Calculated properties

## CaCdCl4 in C2/m, nanosheet, 2 monolayers
PET-OMat-S+D3(BJ) (machine-learned potential) results
cleavage energy: 0.20 J/m2

## In2Al3As5 in Cm, neutral As vacancy defect (next to 4 Al), 30-atom simulation cell
revTPSS results
remark: doubtful: the moment doesn't fit the electron count, so bands are partly filled on this k-mesh
net spin moment of the cell: 0.573 μB
largest spin moment on one atom: 0.065 μB

## SbInSeTe2, neutral antisite Te on the Se sublattice in a sheet, 35-atom simulation cell
GGA-PBEsol results
remark: doubtful
ionization energy: 4.80 eV

## Zn6S5Se in P3m1, neutral S vacancy defect (site 3 of 5), 36-atom supercell, elemental reference states
SevenNet-l3i5 (machine-learned potential) results
formation energy: 3.73 eV

## trigermanium tetranitride (Ge3N4), (0001)-cut slab, roughly 8 Å in thickness, outermost N sites occupied by As
r²SCAN results
ionization energy: 5.79 eV

## InGaN2 (11-20) in P3m1, slab thickness = 5.0 Å
HSE06@PBE results
calculated band gap: 1.62 eV
measured: In0.5Ga0.5N (alloy, wurtzite, P63mc): band gap = 1.75 eV (film, 295 K, optical absorption)

## W3S4Se2 in Cm, sheet, 4 layers
LDA results
remark: doubtful
ionization energy: 4.35 eV

## CaGa2As2 in R-3m, Cd on the Ga site, 1 of 14 replaced
GGA-PBE results
lattice constant a: 4.068 Å
lattice constant c: 25.20 Å
mean distance from the doped site to its 4 nearest neighbours: 2.658 Å
change in volume per atom: 0.826 %

## InGaNAs (11-20) in P3m1, slab thickness = 3.7 Å
RPBE+D3 results
ionization energy: 4.89 eV

## lead zirconate titanate 50/50 (Pb2ZrTiO6) in I4mm
GGA-PBE results
volume: 14.1 Å³/atom

## Pt4SSe6Te in P3m1, Cl substituting for Se (site 3 of 6), 1 in 24
GFN1-xTB (tight binding) results
density of states within about 0.4 eV of the Fermi level: 0.364 states/eV per atom

## Ga4As3P in P-43m
MACE-MPA-0 (machine-learned potential) results
volume: 22.9 Å³/atom

## rock-salt sodium bromide (110), slab thickness = 16.7 Å
GGA-PBEsol results
surface energy: 0.29 J/m2
measured: NaBr (Fm-3m): surface energy = 0.178 J/m² ((001) face, extrapolated to 0 K, cleavage or contact angle)

## Hf2Ta2WC5 in Imm2
GGA-PBE results
remark: doubtful: it includes the strain energy of another functional's geometry
energy of mixing from Ta4WC5 and Hf4WC5 in the Immm structure: -19.96 meV/atom

## hexagonal cesium cadmium tribromide
GGA-PBEsol results
volume: 33.7 Å³/atom
measured: CsCdBr3 (P63mc): volume = 34.87 Å³/atom (293 K, diffraction)

## KNiPS4 in P42/mnm, neutral K vacancy defect, 28-atom supercell, elemental reference states
WC results
remark: doubtful: it includes the strain energy of another functional's geometry
formation energy: 3.29 eV

## Ta2WS6, nanosheet
GGA-PBEsol results
formation energy: -1.02 eV/atom

## WVO4 in Cmmm
PET-OMAD-S (machine-learned potential) results
lowest optical phonon at the zone centre (negative if imaginary): 141.3 cm⁻¹

## PbSb2O6-type SrSb2O6 in P-31m, (10-11) surface, 14.0 Å film
LDA results
ionization energy: 7.10 eV

## ScAlN2 in R3m, neutral Al interstitial, 28-atom supercell, elemental reference states
GGA-PBE results
remark: doubtful: the cell isn't fully relaxed
formation energy: 3.25 eV

## AuCuSn2 in Imm2
PET-OMat-S (machine-learned potential) results
lowest optical phonon at the zone centre (negative if imaginary): 39.72 cm⁻¹

## Fe3CoPdNi in Cm
EAM (force field) results
volume: 12.1 Å³/atom

## 3R-MoSSe, nanosheet, 1L
PET-MAD-S 1.6+D3(BJ) (machine-learned potential) results
cleavage energy: 0.47 J/m2

## Sn2GeSi in R3m
PW91 results
density of states within about 0.2 eV of the Fermi level: 0.185 states/eV per atom
mean Fermi velocity: 4.870 10⁵ m/s